| crystal | symmetry | case | theory | remark | net spin moment [μ_B/atom] | experimental value |
|---|---|---|---|---|---|---|
| Ni₄Zn | - | (110)-oriented film, approximately 12 Å thick, {210} in cubic notation, with platinum replacing the outermost nickel | PBEsol | - | 0.29 | - |
| FeO₆RuSr | P312 | - | PBEsol+SOC | - | 0.43 | - |
| Co₅FePd(11-20) surface | R3m | 6.3 Å slab | PBEsol | - | 1.68 | - |
| Ba₂FeLaO₆ | Fm-3m | - | B1WC | not the ground state | 0.30 | - |
| AuFe₂Rh | - | (100)-oriented film, thickness ≈ 8 Å, indexed as {110} in the underlying tetragonal cell, Ag substituted for the outermost Au | PBEsol | - | 1.68 | - |
| AlNi₂Pt₆ | - | (001)-oriented film, ~8 Å thick, indexed on the ordered crystal's axes, outermost Pt replaced by Pd | PBEsol | - | 0.14 | - |
| RbAmO2F2 | R-3m | (11-20) surface, 8.5 Å film | HSE12s | - | 0.67 | - |
| CoIr₂(100) surface | C2/m | 9.3 Å slab | SOGGA | - | 0.72 | - |
| BaCoCuF₆(100) surface | C2 | 5.6 Å slab | HSE06 | - | 0.44 | - |
| O₄SiU | I4₁/a | - | PBEsol+U | - | 0.33 | - |
| rosiaite-type MnO₆Sb₂ | - | - | PBEsol | - | 0.56 | saturation moment per atom 0.5444 μB (powder, in a saturating field, 2.4 K, pulsed-field magnetisation up to 25 T) |
| Ti4VGa5 | P4/mmm | (110) surface, 3.9 Å film | r2SCAN | - | 0.61 | - |
| CrGe2 | Pnma | (001) surface, 4.1 Å film | HSE12 | - | 1.31 | - |
| GeSn₅V₃ | C2 | - | BLYP | - | 0.17 | - |
| FeGe₂MnY | I-4m2 | - | PBEsol | - | 0.59 | - |
| Al₂Co₃Ti(010) surface | Cmmm | 18.3 Å slab | r2SCAN | - | 0.21 | - |
| FeIO₆Rb | P312 | - | PBEsol | - | 0.22 | - |
| S₁₀Sn₃V₂ | C2/m | - | HSE06+D3(BJ) | - | 0.13 | - |
| CrMoO₈Sr₄ | Cmmm | - | rSCAN | - | 0.26 | - |
| Cu₄Ni₄Pd | I4/mmm | - | PBEsol+SOC | - | 0.13 | - |
| ErPd₂Sn | - | (110)-oriented film, ≈9 Å thick, Er → Li substitution at the outermost Er sites | r2SCAN | doubtful | 0.36 | - |
| Fe₃MnPdPt | - | (110)-oriented film, thickness ≈ 8 Å, indices referred to the ordered cell | vdW-DF2 | doubtful | 1.36 | - |
| SnNi2S3 | P-3m1 | - | PBEsol | doubtful | 0.04 | - |
| FeCo3Ni8 | P-31m | (10-10) surface, 3.7 Å film | GAM | - | 1.23 | - |